Calculated properties

Calculations on a (100)-oriented orthorhombic platinum monosilicide surface (14.0 Å thin film) with GGA-PBEsol yield a work function of 5.1 eV. As measured, PtSi (Pnma) has a work function of 4.97 eV.
Calculations on the (100) surface of Si5C3Ge2 (C2) (15.3 Å film) with RPBE yield an ionization potential of 4.5 eV.
Calculations on SeS₅ (C2, no. 5) with PET-OMat-S+D3(BJ) (machine-learned potential) yield a bulk modulus of 16 GPa.
With SevenNet-l3i5 (machine-learned potential), we obtain for nickel a longitudinal speed of sound in a polycrystal of 6.065 km/s, a transverse speed of sound in a polycrystal of 3.090 km/s and an elastic Debye temperature of 465.9 K. Measurements on it find a longitudinal speed of sound of 5850 m/s, a transverse speed of sound of 3 km/s (approximate) and a Debye temperature of 450 K (face-centered cubic, calorimetric, low-temperature specific heat).
With PBE0@PBE, we obtain for a (001)-oriented orthorhombic barium dichloride surface (4.7 Å thin film) a theoretical smallest direct gap of 7.896 eV.
Calculations on BaSrHfZrO₆ (Pmmm, no. 47) with DFT-LDA yield a formation energy of -3.7 eV/atom.
With AM05, we obtain for the neutral Se vacancy (VSe) in GeSc₂SeTe₃ (Imm2, no. 44) (35 atoms per supercell, pure elements as reference) (remark: doubtful: it includes the strain energy of another functional's geometry) a formation energy of 2.4 eV.
Calculations on the neutral Sn self-interstitial (Snᵢ) in HfSn₂S₅Se (P3m1, no. 156) (36 atoms per supercell, pure elements as reference) with vdW-DF-cx (remark: doubtful: it includes the strain energy of another functional's geometry) yield a formation energy of 0.2 eV.
Calculations on a (110)-oriented MoGeSi surface (I4mm, no. 107) (9.3 Å thin film) with GGA-PBE yield a density of states within about 0.2 eV of the Fermi level of 0.583 states/eV per atom.
Calculations on K2NiF4-type rubidium tetrachlorocadmate with MS2 yield a theoretical widest gap near the Fermi level of 3.770 eV and a theoretical gap between filled and empty levels of 3.770 eV.
With GGA-PBEsol, we obtain for a (100)-oriented Ga₂AlBi₃ surface (I4̄m2, no. 119) (6.7 Å thin film) a density of states within about 0.2 eV of the Fermi level of 0.184 states/eV per atom.
Calculations on the (001) surface of FeCo5 (P2/m) (6.0 Å film) with GGA-PBEsol yield a density of states within about 0.2 eV of the Fermi level of 1.028 states/eV per atom, a spin polarisation near the Fermi level of -71.32 % and a largest spin moment on one atom of 2.520 μB.
With r²SCAN, we obtain for Ta₂Mo (Fmmm, no. 69) a lattice constant a of 3.224 Å, a lattice constant b of 4.743 Å, a lattice constant c of 13.51 Å, a density of 14.72 g/cm³, a mean distance to the nearest neighbour of 2.718 Å and a mean distance from Ta to its 8 nearest neighbours of 2.831 Å.
Calculations on the (101) surface of SrCo2As2 (I4/mmm) (7.5 Å film) with RPBE yield a magnetic moment of 0.0 μB/atom.
With SCAN, we obtain for the neutral N vacancy (VN) (next to 1 Al, 1 Ga and 2 Sc) in ScGaAl₂N₄ (Pm, no. 6) (32 atoms per supercell, pure elements as reference) (remark: doubtful: it includes the strain energy of another functional's geometry) a formation energy of 3.9 eV.
With GGA-PBEsol, we obtain for Ta substituting for Nb (TaNb) in δ-NbNi₃ (on 1 of 8 sublattice sites) a lattice constant a of 4.194 Å, a lattice constant b of 5.047 Å, a lattice constant c of 4.497 Å, a mean distance from the doped site to its 12 nearest neighbours of 2.574 Å and a change in volume per atom of -0.009 %.